## ordered Hf0.5Ti0.5O2 (I-4m2)
PBEsol results
maximum phonon frequency at Γ (simulation cell): 856.0 cm⁻¹

## ordered AlP0.5As0.25Sb0.25 (Pm), Sn_{As}, 1 in every 4 substituted
PBE results
lattice parameter a: 6.992 Å
length of lattice vector b: 4.081 Å
c: 7.118 Å
average distance from the dopant site to its 4 nearest neighbors: 2.621 Å
change in average atomic volume: 1.487 %

## NbSSe (Pm), sheet, 1 layer
PBE+D3(BJ) results
average nearest-neighbor distance: 2.508 Å
separation of the outermost nuclei along the surface normal: 3.351 Å
lattice parameter a: 3.372 Å
length of lattice vector b: 5.862 Å

## t-HfO2
r2SCAN results
mean atomic volume: 11.1 Å³ per atom
observed: HfO2 (P21/c): volume = 11.53 Å³/atom (diffraction)

## ordered W0.5Mo0.5O3 (P4mm), Ta_{W}, 1 in every 4 substituted
r2SCAN+rVV10 results
remark: doubtful: it includes the strain energy of another functional's geometry
substitutional energy: -0.87 eV

## ordered In0.375Ga0.375Al0.25N (Pm)
LDA results
calculated band gap: 0.98 eV

## delta-WN(11-20) surface, 8.6 Å thick film
PBEsol results
remark: doubtful: it includes the strain energy of another functional's geometry
surface energy: 2.39 J/m2

## LiRuGa2 (Fm-3m), (110) surface, 4.3 Å film
r2SCAN results
DOS near EF (about ±0.2 eV): 0.558 states/eV per atom

## Hg7SeSTe5 (Cm)
LDA results
mean atomic volume: 31.4 Å³ per atom

## BiSbSTe2, Va_{S}⁰ (next to 2 Bi and 4 Sb) in a sheet, 20 atoms per supercell, pure elements as reference
PBEsol results
remark: doubtful
formation energy: 1.81 eV

## wurtzite InN(10-10) surface, 12.3 Å thick film
PBEsol results
ionization potential (IP): 5.19 eV

## HfBa2O4(001) surface (I4/mmm), 13.6 Å thick film
HSE06@PBE results
calculated minimum direct energy gap: 4.216 eV